Simulation summary

compound, symmetry, case, theory, remark, result, expt.
L10 NiCu, P4/mmm, "(1 1 0) slab, 14.0 Å film", LDA, doubtful, density of states within about 0.2 eV of the Fermi energy 1.316 states/eV per atom, -
RhCu, P-6m2, "(11-20) slab, 4.0 Å film", LDA, -, density of states within about 0.2 eV of the Fermi energy 1.431 states/eV per atom, -
RuCoSi2, P21, "(001) surface, 13.7 Å film", r2SCAN, -, density of states within about 0.2 eV of the Fermi energy 0.324 states/eV per atom; spin polarisation near the Fermi level 18.82 %; maximum local spin moment 0.939 Bohr magnetons, -
Pt2Bi3Sb, R-3, "(0001) surface, 7.9 Å film", r2SCAN, -, density of states within about 0.2 eV of the Fermi energy 0.447 states/eV per atom, -
YInN2, P4/mmm, "(110) surface, 9.5 Å film", r2SCAN, doubtful, density of states within about 0.2 eV of the Fermi energy 0.038 states/eV per atom, -
PtTe, P63/mmc, -, r2SCAN, -, density of states within about 0.2 eV of the Fermi energy 0.544 states/eV per atom, -
HfCoNiSi2, C2/m, -, r2SCAN, -, density of states within about 0.2 eV of the Fermi energy 0.677 states/eV per atom, -
1H-CaAlSi, -, "(11-20) slab, 4.2 Å film", r2SCAN, -, density of states within about 0.2 eV of the Fermi energy 0.975 states/eV per atom, -
SrCu2O3, Cmmm, "(100) surface, 5.9 Å film", r2SCAN, -, density of states within about 0.2 eV of the Fermi energy 0.585 states/eV per atom, -
NiPd, -, "(110)-cut slab, about 8 Å thick ({100} on the underlying cubic axes), with Au for the outermost Ni", PBE, -, density of states within about 0.2 eV of the Fermi energy 1.347 states/eV per atom; spin polarisation near the Fermi level -62.66 %; maximum local spin moment 0.839 Bohr magnetons, -
FeMn, Pm-3m, -, r2SCAN, "doubtful: the cells may differ in a second way, such as a distortion that only some of them made, so their differences needn't come from the stated change", density of states within about 0.2 eV of the Fermi energy 1.178 states/eV per atom, -
Fe2O3, R-3c, -, PBEsol, -, density of states within about 0.2 eV of the Fermi energy 0.791 states/eV per atom; spin polarisation near the Fermi level -98.51 %; maximum local spin moment 0.939 Bohr magnetons, "Fe2O3 (α, corundum, R-3c): ordered moment 5 μB (for Fe, approximate, neutron diffraction)"
CdO, Fm-3m, "(0 0 1) slab, 11.8 Å film", RPBE, -, density of states within about 0.2 eV of the Fermi energy 0.056 states/eV per atom, -
ZrTiSi2, Pmn21, "(1 0 0) slab, 3.7 Å film", PBEsol, -, density of states within about 0.2 eV of the Fermi energy 0.735 states/eV per atom, -
Ru3Ni, Cmc21, "(110) surface, 4.5 Å film", PBE, -, density of states within about 0.2 eV of the Fermi energy 1.636 states/eV per atom, -
InPb4Te5, I4/mmm, -, r2SCAN, -, density of states within about 0.2 eV of the Fermi energy 0.143 states/eV per atom, -
orthorhombic IrSi, -, "(1 0 0) slab, 5.5 Å film", PBE, -, density of states within about 0.2 eV of the Fermi energy 0.905 states/eV per atom, -
SrAg2Si2, I4/mmm, -, r2SCAN+D3(BJ), -, density of states within about 0.2 eV of the Fermi energy 0.286 states/eV per atom, -
Ti, P6/mmm, "(11-20) slab, 9.0 Å film", PW91, -, density of states within about 0.2 eV of the Fermi energy 1.607 states/eV per atom, -
Rh, -, "(111)-cut slab, about 9 Å thick, with Cu for the outermost Rh", revPBE, -, density of states within about 0.2 eV of the Fermi energy 1.274 states/eV per atom, -
L12 Fe3Ga, Pm-3m, "(111) surface, 8.3 Å film", PBE, -, density of states within about 0.2 eV of the Fermi energy 0.879 states/eV per atom; spin polarisation near the Fermi level -53.15 %; maximum local spin moment 2.539 Bohr magnetons, -
PtGe2, Pnnm, -, PBEsol, -, density of states within about 0.2 eV of the Fermi energy 0.352 states/eV per atom, -
CuSnO2, P4mm, "ultrathin sheet, 1 layer", PBE+D3, doubtful, density of states within about 0.2 eV of the Fermi energy 0.235 states/eV per atom, -
WMoGe2Si2, C2/m, "(1 0 0) slab, 16.0 Å film", r2SCAN, -, density of states within about 0.2 eV of the Fermi energy 0.292 states/eV per atom, -
HfTiN2, P-3m1, -, LDA, -, density of states within about 0.2 eV of the Fermi energy 0.416 states/eV per atom; mean Fermi velocity ⟨vF⟩ 4.249 10⁵ m/s, -
Ge3Si2C3, P3m1, -, PW91, -, density of states within about 0.2 eV of the Fermi energy 0.197 states/eV per atom, -
FeNi, P-6m2, -, vdW-DF-C09, -, density of states within about 0.2 eV of the Fermi energy 0.878 states/eV per atom; mean Fermi velocity ⟨vF⟩ 3.347 10⁵ m/s; spin polarisation near the Fermi level -53.56 %; maximum local spin moment 2.507 Bohr magnetons, "FeNi (alloy, Fm-3m): ordered moment 2.6 μB (for Fe, neutron diffuse scattering)"
TaNbWC3, Imm2, -, PBE, -, density of states within about 0.2 eV of the Fermi energy 0.401 states/eV per atom, -
hcp Co, P63/mmc, "(0001) slab, 13.9 Å film", PBEsol, -, density of states within about 0.2 eV of the Fermi energy 0.865 states/eV per atom; spin polarisation near the Fermi level -63.50 %; maximum local spin moment 1.671 Bohr magnetons, -
B20-type MnGe, -, "(0 0 1) slab, 9.5 Å film", r2SCAN, -, density of states within about 0.2 eV of the Fermi energy 0.532 states/eV per atom; spin polarisation near the Fermi level -16.99 %; maximum local spin moment 3.560 Bohr magnetons, -
Fe2Ni, P-3m1, -, LDA, doubtful, density of states within about 0.2 eV of the Fermi energy 1.450 states/eV per atom; spin polarisation near the Fermi level -22.86 %, -
VO2(R), -, "(1 0 0) slab, 11.5 Å film", PBE, -, density of states within about 0.2 eV of the Fermi energy 0.459 states/eV per atom; spin polarisation near the Fermi level 96.47 %; maximum local spin moment 1.301 Bohr magnetons, -